Calculated properties

Experiment gives unstrained MgMoO4 (C2/m) a refractive index of 1.82 (powder, at 589 nm, least principal value, grain immersion in white light). Within DFT-PBEsol, the magnesium molybdenum oxide MgMoO4 (space group I41/amd, no. 141) (on the lattice of MgCrO4) is found to have a softest optical mode frequency at q = 0 (negative if unstable) of -53.82 1/cm, an orientationally averaged electronic relative permittivity ε_r,∞ of 3.861, a directionally averaged long-wavelength refractive index of 1.965 and a signed birefringence (n_ε − n_ω) of 0.058.

intermetallic FeCoPdMn (space group Pmmm, no. 47) was studied in PET-OMat-S (machine-learned potential), where its softest optical mode frequency at q = 0 (negative if unstable) equals 115.2 1/cm.

the yttrium tantalum oxide YTaO4 (space group I-4m2, no. 119) was studied in DFT (LDA), where its softest optical mode frequency at q = 0 (negative if unstable) equals 49.83 1/cm, its orientationally averaged electronic relative permittivity ε_r,∞ equals 4.526, its directionally averaged long-wavelength refractive index equals 2.127 and its signed birefringence (n_ε − n_ω) equals -0.109.

Within PET-OMAD-S (machine-learned potential), Sr2H2ClBr (space group P4mm) (at 12 GPa) is found to have a softest optical mode frequency at q = 0 (negative if unstable) of 110.6 1/cm.

GaInPAs (space group P-4m2, no. 115) (-3.6% biaxial strain in the (110) plane) was studied in PET-OMat-S (machine-learned potential), where its softest optical mode frequency at q = 0 (negative if unstable) equals 54.06 1/cm.

Within AM05, the barium silver antimonide Ba2AgSb (space group Fm-3m, no. 225) is found to have a softest optical mode frequency at q = 0 (negative if unstable) of 55.59 1/cm.

Within SevenNet-0+D3(BJ) (machine-learned potential), Sn3CO8 (space group C2, no. 5) is found to have a softest optical mode frequency at q = 0 (negative if unstable) of 57.68 1/cm.

BiSb5Te6 (space group P3m1, no. 156) was studied in PET-OMAD-S+D3(BJ) (machine-learned potential), where its softest optical mode frequency at q = 0 (negative if unstable) equals 28.76 1/cm.

the cesium tin chloride Cs2SnCl6 (space group Fm-3m, no. 225) (at 1 GPa) was studied in DFT-PBEsol, where its softest optical mode frequency at q = 0 (negative if unstable) equals 53.70 1/cm.

Within DFT-PBE, Ti (space group P6/mmm) (-1.6% biaxial strain in the (11-20) plane) is found to have a softest optical mode frequency at q = 0 (negative if unstable) of 140.7 1/cm.

CsCl-type RuSi (space group Pm-3m, no. 221) (-1% uniaxial strain along [110]) was studied in PET-MAD-S 1.6 (machine-learned potential), where its softest optical mode frequency at q = 0 (negative if unstable) equals 234.5 1/cm.

In5NAs4 (space group I-4m2, no. 119) was studied in PET-OMat-S (machine-learned potential), where its softest optical mode frequency at q = 0 (negative if unstable) equals 39.97 1/cm.

Within PET-MAD-S 1.6 (machine-learned potential), CuAu-I ordered InGaAs2 (space group P-4m2) (+1.5% biaxial strain in the (001) plane) is found to have a softest optical mode frequency at q = 0 (negative if unstable) of 68.35 1/cm.

Within SevenNet-0 (machine-learned potential), Li4HgGeO4 (space group C2/m) is found to have a softest optical mode frequency at q = 0 (negative if unstable) of -96.01 1/cm.

Within DFT (LDA), the tantalum niobium phosphide TaNbP2 (space group Pmm2, no. 25) is found to have a softest optical mode frequency at q = 0 (negative if unstable) of 121.5 1/cm.

In experiments on unstrained NaK3S2O8 (aphthitalite, P-3m1), the refractive index is 1.498 (at 589 nm, along c). glaserite NaK3S2O8 (+2.4% biaxial strain in the (10-10) plane) was studied in DFT-PBEsol, where its softest optical mode frequency at q = 0 (negative if unstable) equals 41.48 1/cm, its orientationally averaged electronic relative permittivity ε_r,∞ equals 2.334 and its directionally averaged long-wavelength refractive index equals 1.528.

Within PET-OMat-S (machine-learned potential), the calcium titanium manganese silicide CaTiMn4Si4 (space group C2/m, no. 12) is found to have a softest optical mode frequency at q = 0 (negative if unstable) of 116.9 1/cm.

Mo3Mn3IrPt (space group Pm) was studied in PET-OMat-S (machine-learned potential), where its softest optical mode frequency at q = 0 (negative if unstable) equals 86.79 1/cm.

Zr4Hf4C3N5 (space group Cm, no. 8) was studied in PET-MAD-S 1.6 (machine-learned potential), where its softest optical mode frequency at q = 0 (negative if unstable) equals 91.65 1/cm.

Within MACE-MPA-0 (machine-learned potential), intermetallic Ag2CuAl (space group P4/mmm, no. 123) (at 8 GPa) is found to have a softest optical mode frequency at q = 0 (negative if unstable) of 102.1 1/cm.

Within PET-OMat-S (machine-learned potential), Sn2SSe (space group Pmm2) (-1% uniaxial strain along [010]) is found to have a softest optical mode frequency at q = 0 (negative if unstable) of -68.94 1/cm.

the strontium titanium lead oxide Sr2TiPbO6 (space group I4/m, no. 87) was studied in DFT-PBE, where its softest optical mode frequency at q = 0 (negative if unstable) equals -81.56 1/cm.

rutile TiO2 (space group P42/mnm, no. 136) (+1% biaxial strain in the (001) plane) was studied in AM05, where its softest optical mode frequency at q = 0 (negative if unstable) equals -90.46 1/cm.

h-Al2Ti (-3.6% biaxial strain in the (001) plane) was studied in EAM (force field), where its softest optical mode frequency at q = 0 (negative if unstable) equals 189.9 1/cm.

Within SevenNet-l3i5+D3(BJ) (machine-learned potential), B5P2As2Sb (space group Imm2) is found to have a softest optical mode frequency at q = 0 (negative if unstable) of 93.88 1/cm.

Within PET-OMAD-S (machine-learned potential), WAsBi (space group Pmn21, no. 31) is found to have a softest optical mode frequency at q = 0 (negative if unstable) of 54.80 1/cm.

Within SevenNet-0+D3(BJ) (machine-learned potential), the hafnium zirconium iodide HfZrI8 (space group P2, no. 3) is found to have a softest optical mode frequency at q = 0 (negative if unstable) of 26.00 1/cm.

Within MACE-MPA-0 (machine-learned potential), CSi9 (space group R3m, no. 160) is found to have a softest optical mode frequency at q = 0 (negative if unstable) of 78.25 1/cm.

the titanium tantalum silicide TiTaSi2 (space group P-6m2, no. 187) (+2.4% uniaxial strain along [001], other dimensions held) was studied in DFT-PBEsol, where its softest optical mode frequency at q = 0 (negative if unstable) equals 132.8 1/cm.

Within MACE-MPA-0 (machine-learned potential), the lanthanum scandium ruthenium oxide La2ScRuO6 (space group Fm-3m, no. 225) is found to have a softest optical mode frequency at q = 0 (negative if unstable) of -234.8 1/cm.

Within DFT-r2SCAN, intermetallic Li2MgPb (space group Fm-3m, no. 225) is found to have a softest optical mode frequency at q = 0 (negative if unstable) of 127.3 1/cm.

the potassium lanthanum titanium oxide KLaTi2O6 (space group Amm2, no. 38) was studied in MACE-MPA-0 (machine-learned potential), where its softest optical mode frequency at q = 0 (negative if unstable) equals 58.02 1/cm.